Formula; Space group; Case; Method; Remark; Net magnetic moment [μB per atom]; experimental value
ZnCuSi2O6; Cm; -; HSE; -; 0.10; -
Ti3Co3SiGe2; P-6; -; GGA-PBE; -; 0.06; -
FePt2Ni4; R-3m; -; GGA-PBE; -; 0.86; -
(110)-oriented B19 TiAu surface; -; 7.3 Å film; RPBE; -; 0.47; -
(110)-oriented CsCl-type CoFe surface; -; 11.9 Å film; GGA-PBEsol; -; 2.22; -
LiCoF4; P2_1/c; -; r²SCAN; not the ground state; 0.67; -
(110)-oriented Mo2Co2Ni surface; I4/mmm; 5.5 Å film; GGA-PBEsol; -; 0.63; -
(001)-oriented FeCo2 surface; I4/mmm; 15.9 Å film; GGA-PBEsol; -; 1.97; -
(001)-oriented Mn2Ru3 surface; Immm; 19.9 Å film; GGA-PBE; not the ground state; 0.62; -
CoPtNi; Imm2; (010) surface, 7.3 Å film; GGA-PBE; -; 1.03; -
Ba2RuSnO6; Fm-3m; -; DFT-LDA; -; 0.20; -
Fe2As (diiron arsenide); P4/nmm; (100) face, 8.9 Å film; GGA-PBEsol; -; 1.29; -
CrFeNiCu; P4mm; -; GGA-PBEsol; -; 0.61; -
CrF2 (chromium difluoride); P2_1/c; (010) face, 9.3 Å film; PBEsol+U; -; 1.33; -
(111)-oriented Cu3Au-type MnPt3 surface; -; 11.2 Å film; r²SCAN; -; 1.19; -
(11-20)-oriented RhCo surface; P-6m2; 6.5 Å film; GGA-PBEsol; -; 1.37; -
Fe2Ni; -; (10-10)-oriented slab, about 10 Å thick ({211} on the underlying cubic axes), with Al for the outermost Fe; DFT-LDA; -; 1.06; -
(110)-oriented V2MnFe surface; P4/mmm; 6.0 Å film; r²SCAN; doubtful; 0.21; -
MnPtSe4; -; isolated sheet; PBE+U; -; 0.50; -
FeI2; P-3m1; sheet, 2 layers; DFT-LDA; -; 1.33; -
Co4Pd3; -; (100)-oriented slab, about 10 Å thick ({211} on the underlying cubic axes), with Ir for the outermost Pd; DFT-LDA; -; 1.16; -
NiPt; R-3m; -; GGA-PBEsol; -; 0.50; Ni0.5Pt0.5 (alloy, Fm-3m): saturation moment per atom 0.22 μB (average moment per atom)
MoV3O8; Cm; -; HSE; -; 0.42; -
(110)-oriented Fe2CoAu surface; Pmmm; 4.3 Å film; GGA-PBEsol; -; 1.85; -